Calculated properties

CaB2SnO6 (R-3), pressure: 6 GPa
functional: PBEsol
static permittivity: 9.1

Na3Cl2Br (P-6m2), -1.5% biaxial strain parallel to (0001)
functional: PBEsol
static permittivity: 6.3

hafnium diselenide (P21/c), +2% (100) biaxial strain, out-of-plane dimension fixed
functional: r2SCAN
remark: doubtful
static permittivity: 23.0
experiment: unstrained HfSe2 (CdI2 type, P-3m1): static permittivity = 38.2 (in the basal plane, 298 K, infrared reflectance)

wurtzite cadmium sulfide (P63mc), [11-20] axis strained uniaxially by -0.8%
functional: PBEsol
remark: doubtful
static permittivity: 9.6
experiment: unstrained CdS (P63mc): static permittivity = 9.02 (single crystal, 300 K, component for shear acoustic mode)

berlinite (aluminum phosphate) (P3121)
functional: PBEsol
static permittivity: 4.6
experiment: static permittivity = 4.55 (in the basal plane, two-terminal capacitance)

O3-type sodium cobalt oxide, pressure: 5 GPa
functional: PBE
remark: doubtful
static permittivity: 10.5

wurtzite GaP (P63mc), +1.5% biaxial strain in the (0001) plane
functional: r2SCAN
static permittivity: 11.4
experiment: unstrained GaP (cubic, F-43m): static permittivity = 11.1

ordered CdS0.75Se0.25 (Pm)
functional: PBEsol
remark: doubtful
static permittivity: 10.0

ordered AlP0.75As0.25 (P-4m2)
functional: PBE
static permittivity: 10.7

TiSiC2 (P3m1)
functional: PBEsol
static permittivity: 19.6

Li2HOI (Pnma), +3.6% shear strain between [100] and [010]
functional: PBE
static permittivity: 5.0

Hf3SnO8 (P-43m)
functional: PBEsol
remark: doubtful: two programs disagree under PBEsol
static permittivity: 33.6
experiment: Hf3SnO8 (alloy, Pbcn): static permittivity = 13 (dielectric measurement)